LDA predicts that HfSi<sub>2</sub>N<sub>4</sub> [Pm, monoclinic] (uniaxial [010] strain of -3%) has an a-axis length of 7.735 Å, a unit cell dimension b of 2.952 Å, a c lattice constant of 7.800 Å, a density ρ of 5.930 g cm⁻³, a nearest-neighbor distance averaged over all atoms of 1.774 Å and a minimum first-shell distance around Si of 1.697 Å.
When LaC2 (I4/mmm) at ambient pressure is measured, the volume is 16.95 Å³/atom (diffraction). PBE predicts that tetragonal LaC2 [I4/mmm] (at 4 GPa) has a volume of 16.4 Å³/atom.